DFT results

## Rb2HgSe (space group #225), using the Cs2HgSe cell parameters
r2SCANh results
computed electronic band gap: 2.6 eV

## Sc2InAlN4 (space group #99)
WC results
remark: doubtful: it includes the strain energy of another functional's geometry
formation enthalpy: -1.2 eV/atom

## In2BN2As (space group #156)
r2SCAN results
near-Fermi-level density of states (DOS, window half-width ≈ 0.4 eV): 0.124 states/eV per atom

## Cd3ZnS3Se (space group #156)
M06-SX results
computed electronic band gap: 1.9 eV

## KIn3Br4 (space group #65)
r2SCAN results
formation enthalpy: -1.1 eV/atom

## Cd3Se2Te (space group P3m1), +1.5% biaxial strain in the (0001) plane
HSE06 results
lowest optical-branch frequency at the BZ center (negative for an imaginary mode): 20.92 1/cm

## CaAg2In (space group #225), at 1.5 gigapascals
r2SCAN-L results
V/N: 21 Å³/atom

## CuCdAlS3 (space group #8)
PET-MAD-S 1.6 (machine-learned potential) results
VRH shear modulus G: 25.10 GPa
E_VRH: 67.50 GPa
Poisson's ratio (Voigt–Reuss–Hill average): 0.344
isotropic aggregate VP: 5.112 km s⁻¹
transverse acoustic velocity vT in polycrystalline form: 2.490 km s⁻¹
Debye temperature derived from elastic moduli: 304.6 K

## NbNi3 (space group Pmmn), +1% uniaxial strain along [010]
r2SCAN results
lattice parameter a: 4.206 angstrom
length of lattice vector b: 5.115 angstrom
lattice constant c: 4.496 angstrom
theoretical density: 9.236 g/cm3
average nearest-neighbor distance ⟨dNN⟩: 2.509 angstrom
shortest Ni–neighbor distance in the first coordination shell: 2.495 angstrom
expt.: NbNi3 (Pmmn): a = 4.25, b = 5.11, c = 4.54 Å (diffraction, on the paper's own axes)

## Sn3Cu2In (space group P-6m2), on the lattice of Ag3Cu2In
HSE03 results
near-Fermi-level density of states (DOS, window half-width ≈ 0.2 eV): 0.362 states/eV per atom

## NbFe2In (space group #225), +2% (110) biaxial strain
PBEsol results
V/N: 14 Å³/atom

## GaAl3P3Sb (space group Cm), -2% uniaxial strain along [010]
GFN1-xTB (tight binding) results
lowest optical-branch frequency at the BZ center (negative for an imaginary mode): 25.94 1/cm

## CdTe
LDA results
computed electronic band gap: 0.4 eV
expt.: band gap = 1.5 eV (zinc blende)

## In8SnPb (space group #12)
HSE06 results
computed electronic band gap: 0.0 eV

## Fe2Se3 (space group #167)
HSE06 results
lowest optical-branch frequency at the BZ center (negative for an imaginary mode): 138.2 1/cm

## TiWGeSi3 (space group P4mm)
PET-OMAD-S (machine-learned potential) results
lowest optical-branch frequency at the BZ center (negative for an imaginary mode): 161.2 1/cm

## RuPt2Al3 (space group #123)
LDA results
V/N: 14 Å³/atom

## Hf2Ti2SSe7 (space group P3m1), +1% biaxial strain in the (0001) plane
r2SCAN results
computed minimum vertical band gap: 0.358 eV

## TiTeH2 (space group #166)
optB88-vdW results
formation enthalpy: -0.4 eV/atom

## Pb3Hg3Se5Te (space group #156)
SG4 results
remark: without LO-TO splitting
highest-frequency Γ mode without LO–TO splitting: 169 1/cm

## GaAl6P7 (space group #160)
GW (G0W0@PBE) results
computed electronic band gap: 2.0 eV

## PtCuAgSb (space group #216)
HSE06 results
lowest optical-branch frequency at the BZ center (negative for an imaginary mode): 81.01 1/cm

## La2AuCu (space group #225)
MACE-MPA-0 (machine-learned potential) results
V/N: 26 Å³/atom

## Rb2SF4Cl2 (space group I4/mmm), on the lattice of Cs2SF4Cl2
mBEEF results
computed electronic band gap: 2.3 eV